{"formula": "TaMo4C", "sg": "I4/mmm", "case": "compare: mixture", "xc": "BEEF-vdW", "formation energy calculated with the BEEF-vdW functional [eV atom⁻¹]": -0.202, "formation energy uncertainty from the BEEF-vdW ensemble [eV atom⁻¹]": 0.067, "ensemble spread of the energy of decomposition into competing phases [meV per atom]": 4, "ensemble fraction with E < E(competing-phase mixture) [%]": 93}
{"formula": "Hf₂NbFe", "sg": "P3̄m1, no. 164", "case": "spin polarisation off", "xc": "r²SCAN", "average volume per atom [Å³ per atom]": 17.7}
{"formula": "Ta₃CoB₄", "sg": "Amm2, no. 38", "xc": "r²SCAN", "average volume per atom [Å³ per atom]": 10.3}
{"formula": "Ga3C", "sg": "P-1", "xc": "r²SCAN", "density ρ [g cm⁻³]": 5.42, "formation energy with respect to competing phases [meV per atom]": 42, "cohesive energy [eV atom⁻¹]": 3.99, "D(E_F) [per eV per atom]": 0.17}
{"formula": "Cu₂MoO₅", "sg": "C2/m, no. 12", "xc": "r2SCAN+U", "density ρ [g cm⁻³]": 4.69, "formation energy with respect to competing phases [meV per atom]": 28}
{"formula": "BiSb₂S₅", "sg": "P1̄, no. 2", "xc": "r2SCAN+rVV10", "theoretical electronic band gap [eV]": 1.54}
{"formula": "ZnAl₂SiN₄", "sg": "Pmn2₁, no. 31", "xc": "r²SCAN", "E_form [eV atom⁻¹]": -1.30}
{"formula": "CoBi₃", "sg": "P2₁/c, no. 14", "case": "(031) surface plane", "xc": "r2SCAN+rVV10", "surface energy per unit area [J/m²]": 0.34}
{"formula": "Sc₄ZrN₂", "sg": "P6₃/mmc, no. 194", "xc": "r²SCAN", "highest magnetic moment on any atom [μ_B]": 0.15, "magnetization [T]": 0.00, "Fermi-level spin polarization magnitude [%]": 0.00, "min(E_non-FM) − E_FM [meV per magnetic atom]": -25}
{"formula": "Ni₂FeNbO₆", "sg": "R3, no. 146", "xc": "r2SCAN+U", "bulk modulus [GPa]": 192}
{"formula": "MgHg3O4", "sg": "P-1", "xc": "r2SCAN+rVV10", "net magnetization [μ_B/atom]": 0.00}
{"formula": "WMoFe2", "sg": "R3m", "xc": "r²SCAN", "modulus of rigidity (G) [GPa]": 97, "elastic modulus [GPa]": 252}
{"formula": "LiI", "sg": "P63/mmc", "xc": "r²SCAN", "average volume per atom [Å³ per atom]": 27.1, "experimental value": "LiI (Fm-3m): volume 27.00 Å³/atom (diffraction)"}
{"formula": "iron(III) fluoride", "sg": "P222₁, no. 17", "xc": "r2SCAN+U", "average volume per atom [Å³ per atom]": 11.0, "experimental value": "FeF3 (R-3c): volume 12.98 Å³/atom (diffraction)"}
{"formula": "CuGa₃O₅", "sg": "P6₃/mmc, no. 194", "xc": "r²SCAN", "net magnetization [μ_B/atom]": 0.00}
{"formula": "BaMg₂Sn", "sg": "P4/nmm, no. 129", "xc": "r²SCAN", "E_form [eV atom⁻¹]": -0.51}